[r²SCAN] Ag-Cu-Sn compound Ag3Cu3Sn2 [#25], under biaxial strain of -2% in the (001) plane: calculated Eg = 0.00 eV
[GFN1-xTB (tight binding)] Si3C2Ge [#156], under 1 GPa pressure: calculated Eg = 0.00 eV
[r²SCAN] InGa2AlSb4 (indium gallium aluminum antimonide) [#25], under biaxial strain of -0.8% in the (001) plane: calculated Eg = 0.58 eV
[LDA] moganite (SiO2) [C2/c], -1% uniaxial strain along [001]: calculated Eg = 5.77 eV [experiment: unstrained SiO2 (amorphous, fused silica): band gap 9.0 eV (298 K)]
[PBE] TaNbMoP3 (tantalum niobium molybdenum phosphide) [#174]: calculated Eg = 0.00 eV
[HSE06@PBE] Na2GeO3 (sodium metagermanate) [#36]: calculated Eg = 4.84 eV
[r²SCAN] Cd2AgZn [Fm-3m]: calculated Eg = 0.00 eV
[PBEsol] NiZnO2 [P-4m2] (remark: not the ground state): calculated Eg = 0.00 eV
[LDA] Pb2SeTe [#166]: calculated Eg = 0.46 eV [experiment: PbSe0.5Te0.5 (alloy, Fm-3m): band gap 0.3 eV (300 K, optical gap)]
[LDA] BP (boron monophosphide) [#187]: calculated Eg = 0.52 eV [experiment: BP (F-43m): band gap 2.0 eV (300 K)]
[r2SCAN+rVV10] NaLiV2O6 (sodium lithium vanadium oxide) [#15], under biaxial strain of +2% in the (001) plane: calculated Eg = 3.40 eV
[r2SCAN+SOC] Nb-Ta compound NbTa3 [#65]: calculated Eg = 0.00 eV
[PBEsol] Cd2GaNbO6 (cadmium gallium niobium oxide) [#123]: calculated Eg = 0.00 eV
[HSE06] zinc-blende GaAs [F-43m]: calculated Eg = 1.27 eV [experiment: band gap 1.43 eV (sphalerite, at Γ)]
[PBE0@PBE] GaAlPSb [#24], +5.4% shear deformation between [100] and [001]: calculated Eg = 1.51 eV
[optB88-vdW] CoVSi2 (cobalt vanadium silicide) [#47]: calculated Eg = 0.00 eV
[r²SCAN] Sb2O5 (antimonic oxide) [#14], under biaxial strain of -1.6% in the (100) plane: calculated Eg = 1.16 eV [experiment: Sb2O5 (phase not stated): band gap 3.0 eV (anodic passive film on the metal)]
[PBEsol] orthorhombic perovskite barium metatitanate, under 5 GPa pressure: calculated Eg = 1.96 eV [experiment: BaTiO3 (tetragonal, P4mm) at ambient pressure: band gap 3.26 eV (298 K)]
[GW (G₀W₀@PBE)] Na2LiF3 [P-3m1], +2% biaxial strain in the (0001) plane, other dimensions held: calculated Eg = 10.55 eV
[PBE0] YInAlN3 [P21], +3.6% shear strain between [100] and [010]: calculated Eg = 3.88 eV
[PBE] Pb2AsTaO6 [Fm-3m]: calculated Eg = 0.94 eV
[HSE06] Li2BiNbO6 (lithium bismuth niobium oxide) [#38]: calculated Eg = 1.76 eV
[r²SCAN] HgBr (mercury monobromide) [#139], uniaxially strained by +1.6% along [100]: calculated Eg = 2.17 eV
[GW (G₀W₀@PBE)] ZrPtS4 (zirconium platinum sulfide) [#10], ε_biax = -3% in the (100) plane, all other strains zero: calculated Eg = 0.93 eV
[HSE06@PBE] In3GaSe4 [P3m1], -2% biaxial strain in the (0001) plane: calculated Eg = 1.36 eV
[HSE06] ZnTlGaO4 (zinc thallium gallium oxide) [#160]: calculated Eg = 1.92 eV
[r²SCAN] Pt3GeSi [#63], ε_biax = -3% in the (001) plane, all other strains zero: calculated Eg = 0.00 eV
[PBEsol] YAl3 (yttrium trialuminide) [#221], lattice fixed to that of YPt3: calculated Eg = 0.00 eV
[PBE+D3] AuInSSe [#160]: calculated Eg = 0.00 eV
[PBE] Zn2SnGeN4 [#7], under biaxial strain of -1.5% in the (010) plane: calculated Eg = 0.74 eV
[PBEsol] SiTiN [Pmn21]: calculated Eg = 0.00 eV
[B3LYP] InS (indium(II) sulfide) [#194], lattice fixed to that of InSe: calculated Eg = 1.48 eV [experiment: unstrained InS (orthorhombic, Pnnm): band gap 2.07 eV (4.2 K)]